GFN1-xTB (tight binding) predicts that SnSi7C8 (R3m) has a volume of 11.5 Å³/atom.
PBEsol gives CoPdSi2 (P21) (+3% uniaxial strain along [010], other dimensions held) an electronic density of states near the Fermi level (within about 0.2 eV) of 0.437 states/eV per atom, a strain energy of 8.642 meV per atom and a uniaxial normal stress (compression negative) of 7.232 GPa.
PBE+U gives EuPtIn (Pnma) a maximum local spin moment of 6.730 μB.
PBE+U predicts that Ni2TeSe2O8 (C2/c) has a total magnetic moment per atom of 0.00 μ_B/atom.
PBEsol predicts that Na4LiBr5 (I4/mmm) has a formation energy from the elements of -1.79 eV per atom.
r2SCAN gives WMo3Te8 (Pm) (at 4 GPa) an electronic density of states near the Fermi level (within about 0.4 eV) of 0.308 states/eV per atom.
As measured, unstrained ZnSe0.5Te0.5 (alloy, F-43m) has a band gap of 2.12 eV. HSE06@PBE gives Zn2SeTe (P3m1) (+1.5% biaxial strain in the (11-20) plane) a theoretical band gap of 1.05 eV.
PBE gives Ga3Sb2As (P3m1) (-1.5% biaxial strain in the (0001) plane) an electronic density of states near the Fermi level (within about 0.2 eV) of 0.026 states/eV per atom.
LAK gives NbTiMoN3 (Amm2) (+1.6% biaxial strain in the (001) plane, other dimensions held) an electronic density of states near the Fermi level (within about 0.2 eV) of 0.082 states/eV per atom.
PBE predicts that KW3O9 (P6mm) (+2.4% uniaxial strain along [0001]) has a mean lateral strain ε_lat of -0.168 %.
Experiment gives PtMnSb (F-43m) a saturation moment per atom of 1.38 μB. r2SCAN predicts that C1b PtMnSb has a total magnetic moment per atom of 1.38 μ_B/atom.
r2SCAN+SOC predicts that In4N2PSb (Cm) (remark: doubtful: it includes the strain energy of another functional's geometry) has a formation energy from the elements of 0.11 eV per atom.
LDA gives Hg2O (Pn-3m) a theoretical band gap of 0.00 eV.
When CdCO3 (R-3c) is measured, the volume is 11.39 Å³/atom (diffraction). PBE gives otavite (CdCO3) (R-3c) a volume of 12.0 Å³/atom.
Tersoff (force field) gives wurtzite GaAs (P63mc) (+1% biaxial strain in the (10-10) plane) a frequency of the lowest Γ-point optical mode (negative values denote imaginary frequencies) of 93.67 1/cm.
PET-OMat-S (machine-learned potential) gives WMoRu6 (P-6m2) (+2% biaxial strain in the (0001) plane, other dimensions held) a strain energy of 22.12 meV per atom and an average in-plane stress (tensile positive) of 11.43 GPa.
r2SCAN+rVV10 gives Rb2NiTe2 (Immm) (remark: without LO-TO splitting) a highest optical phonon frequency at Γ of 240 1/cm.
r2SCANh gives wolframite-type ScTaO4 (+1.6% biaxial strain in the (100) plane) a theoretical minimum direct band gap of 5.412 eV.
As measured, CdTe (zincblende, F-43m) has a bulk modulus of 44.5 GPa. Stillinger-Weber (force field) predicts that hexagonal CdTe (started as Cmc21) has a bulk modulus of 28 GPa.
PBE+D3(BJ) gives V2Sn3S8Se2 (P3m1) (-1.5% biaxial strain in the (0001) plane) a cell parameter a of 3.504 Å, a c-axis lattice parameter of 28.83 Å, a theoretical density of 4.726 g cm⁻³, a mean nearest-neighbour (NN) spacing of 2.505 Å, a smallest first-neighbour distance of tin of 2.536 Å and a largest Sn–ligand distance in the first coordination shell of 2.657 Å.
HSE06 gives Hf2SnGeO8 (Immm) (-1.6% biaxial strain in the (001) plane) a theoretical minimum direct band gap of 3.752 eV.
Experimentally, SiO2 (amorphous) has an electron mass of 0.5 m_e (film, tunnelling effective mass, thermally grown thin oxide, Fowler-Nordheim tunnelling). PBEsol predicts that SiO2 (P6322) has a me* of 0.57 m_0.
As measured, V2O3 (Ia-3) has a = 9.394 Å (cubic bixbyite, 298 K, X-ray powder diffraction). As measured, V2O3 (corundum, R-3c) has a density of 5.0216 g/cm³ (298 K, X-ray diffraction). PBE predicts that V2O3 (Ia-3) has a theoretical density of 4.780 g cm⁻³, a mean nearest-neighbour (NN) spacing of 1.974 Å, a cell parameter a of 9.409 Å and an average of the 6 shortest interatomic distances from the V site of 2.030 Å.
PBE+D3(BJ) gives BaSiN2 (R3m) (on the lattice of PbSiN2) a mean nearest-neighbour (NN) spacing of 1.916 Å and an average of the 3 shortest interatomic distances from the Ba site of 2.407 Å.